Computed values

[MACE-MPA-0+D3(BJ) (machine-learned potential)] MgCdZn3Te5 (R3m, No. 160): bulk modulus = 47 GPa
[PBEsol] zinc-blende ZnS (F-43m): volume = 19 Å³/atom; vs expt.: volume 20.51 Å³/atom (diffraction)